rVV10 gives SnSeTe (P-3m1, #164) (remark: without LO-TO splitting) a top zone-centre optical mode of 150 cm-1.
rVV10 gives SbS2 (C2/m) (+1% biaxial strain in the (001) plane) (remark: without LO-TO splitting) a top zone-centre optical mode of 440 cm-1.
DFT-r2SCAN gives ordered CuZn0.5Cd0.5VO4 (C2/m, #12) (under biaxial strain of +1.5% in the (001) plane) (remark: without LO-TO splitting) a top zone-centre optical mode of 837 cm-1.
DFT-r2SCAN gives ordered In0.25Ga0.75P0.5Sb0.5 (P3m1, #156) (+3% equibiaxial strain in (0001), other strain components zero) (remark: without LO-TO splitting) a top zone-centre optical mode of 332 cm-1.
DFT-r2SCAN gives Ca2Sb2O7 (C2/m) (remark: without LO-TO splitting) a top zone-centre optical mode of 851 cm-1.
DFT-PBEsol predicts that BaNiO3 (P6_3mc, #186) (+2% equibiaxial strain in (0001), other strain components zero) (remark: without LO-TO splitting) has a top zone-centre optical mode of 632 cm-1.
MACE-MPA-0 (machine-learned potential) gives Ga3SbN3As (P3m1) (remark: without LO-TO splitting) a top zone-centre optical mode of 613 cm-1.
PET-OMat-S (machine-learned potential) predicts that NbZn2Ga (P4/mmm) (-2.25% uniaxial strain along [100]) (remark: without LO-TO splitting) has a top zone-centre optical mode of 246 cm-1.
DFT-r2SCAN predicts that LuCoPO (P4/nmm, #129) (under biaxial strain of +0.75% in the (001) plane) (remark: without LO-TO splitting) has a top zone-centre optical mode of 563 cm-1.
r2SCAN+rVV10 predicts that AlBN2 (Cm) (-0.75% biaxial strain in the (001) plane) (remark: without LO-TO splitting) has a top zone-centre optical mode of 1144 cm-1.
r2SCAN+D3(BJ)-ATM gives ordered BeZn0.5Cd0.5Se2 (Pm, #6) (remark: without LO-TO splitting) a top zone-centre optical mode of 533 cm-1.
PET-OMAD-S (machine-learned potential) predicts that CdPt2Si2 (C2/m, #12) (remark: without LO-TO splitting) has a top zone-centre optical mode of 383 cm-1.
DFT-PBEsol predicts that wurtzite MgSe (+2.25% strain along [1-100], no Poisson relaxation) (remark: without LO-TO splitting) has a top zone-centre optical mode of 278 cm-1.
MACE-MPA-0 (machine-learned potential) gives Fe3InSn2 (P6/mmm) (remark: not the ground state; without LO-TO splitting) a top zone-centre optical mode of 178 cm-1.
DFT-PBEsol gives Mg5ZnO6 (P4/mmm, #123) (under biaxial strain of +3% in the (001) plane) (remark: without LO-TO splitting) a top zone-centre optical mode of 670 cm-1.
PET-OMat-S (machine-learned potential) predicts that TiNbRu3Ga (Amm2, #38) (-1.5% [001] uniaxial strain) (remark: without LO-TO splitting) has a top zone-centre optical mode of 271 cm-1.
vdW-DF-cx gives Sr2ZnO3 (Immm, #71) (remark: without LO-TO splitting) a top zone-centre optical mode of 532 cm-1.
DFT-r2SCAN predicts that chalcopyrite AgAlSe2 (I-42d, #122) (+2% [100] uniaxial strain) (remark: without LO-TO splitting) has a top zone-centre optical mode of 361 cm-1.
DFT-PBEsol gives YScInN3 (Imm2, #44) (remark: without LO-TO splitting) a top zone-centre optical mode of 531 cm-1.
DFT-PBEsol predicts that IrRhZnAl (F-43m) (-0.8% biaxial strain in the (110) plane) (remark: without LO-TO splitting) has a top zone-centre optical mode of 328 cm-1.
DFT-HSE06 gives CdZn2In2O6 (R3m, #160) (remark: without LO-TO splitting) a top zone-centre optical mode of 672 cm-1.
Stillinger-Weber (force field) predicts that ordered Cd0.8Zn0.2Se0.2Te0.8 (I-4m2, #119) (under biaxial strain of -1.5% in the (001) plane) (remark: without LO-TO splitting) has a top zone-centre optical mode of 264 cm-1.
DFT-PBEsol gives BaCoNiAs2 (I-4m2, #119) (remark: without LO-TO splitting) a top zone-centre optical mode of 266 cm-1.
PET-OMAD-S (machine-learned potential) predicts that In2Te5 (I4/m) (-4.5% biaxial strain in the (001) plane, other dimensions held) (remark: without LO-TO splitting) has a top zone-centre optical mode of 198 cm-1.
DFT-PBEsol gives Ca2LaNbO6 (R-3) (remark: without LO-TO splitting) a top zone-centre optical mode of 733 cm-1.
BEEF-vdW gives rhombohedral Sb2Te3 (remark: without LO-TO splitting) a top zone-centre optical mode of 161 cm-1. When it is measured, the highest zone-centre phonon is 165 cm⁻¹ (rhombohedral, Raman spectroscopy).
PET-OMat-S+D3(BJ) (machine-learned potential) predicts that LaSb2O4Cl (P4/mmm) (remark: without LO-TO splitting) has a top zone-centre optical mode of 528 cm-1.
DFT-PBEsol gives Y3Sc2InN6 (Cmmm) (remark: without LO-TO splitting) a top zone-centre optical mode of 544 cm-1.
DFT-r2SCAN gives PtS (P4_2/m, #84) (-4.5% [110] uniaxial strain) (remark: without LO-TO splitting) a top zone-centre optical mode of 444 cm-1.
DFT-r2SCAN predicts that NaBrF2 (P6_3/mmc, #194) (remark: without LO-TO splitting) has a top zone-centre optical mode of 519 cm-1.
DFT-HSE06 gives BaMgAsBr (P4/nmm, #129) (under biaxial strain of -2% in the (110) plane) (remark: without LO-TO splitting) a top zone-centre optical mode of 275 cm-1.
DFT-PBEsol predicts that RbCaAuS2 (Cmme, #67) (remark: without LO-TO splitting) has a top zone-centre optical mode of 351 cm-1.